Computed values

compound & space group & case & experiment & theory & remark & volume [A^3/atom] \\
\hline
rhombohedral Sn5Bi3 & R3m & - & - & MACE-MPA-0 (machine-learned potential) & - & 31.1 \\
cubic PdTe2 & Pa-3 & at 1 GPa & PdTe2 (P-3m1) at ambient pressure: volume 23.90 Å³/atom (113 K, diffraction) & MACE-MPA-0 (machine-learned potential) & - & 24.6 \\
rhombohedral Cu6GaAlF12 & R-3m & - & - & DFT (PBEsol) & - & 13.8 \\
trigonal In4AsSb3 & P3m1 & - & - & PET-MAD-S 1.6 (machine-learned potential) & - & 33.2 \\
tetragonal LiOH & P4/nmm & -1.6% uniaxial strain parallel to [110] & unstrained LiOH (P4/nmm): volume 9.08 Å³/atom (diffraction) & r²SCAN+D3(BJ) & - & 8.3 \\
rhombohedral InAlAsSb & R3m & - & - & DFT (PBEsol) & - & 28.5 \\
hexagonal Mg2Ni & P6222 & -0.5% biaxial strain in the (11-20) plane & unstrained Mg2Ni (P6222): volume 17.17 Å³/atom (diffraction) & EAM (force field) & doubtful: it relaxed to a cell whose proportions differ from the given one's by over 8% & 19.1 \\
orthorhombic FePtNi2 & Pmmm & (001) plane strained biaxially by -2.4% & - & PET-OMat-S (machine-learned potential) & - & 11.8 \\
3C-SiC & F-43m & (001) plane strained biaxially by -3% & unstrained SiC (F-43m): volume 10.35 Å³/atom (diffraction) & DFT (PBE) & - & 10.1 \\
tetragonal LaFe2Si2 & I4/mmm & - & - & DFT (PBEsol) & - & 15.7 \\
trigonal Ag2CuIn & P3m1 & (0001) plane strained biaxially by +0.75% & - & DFT (PBEsol) & - & 17.1 \\
trigonal Co7GeSi & P3m1 & at 9 GPa & - & DFT (PBE) & - & 10.7 \\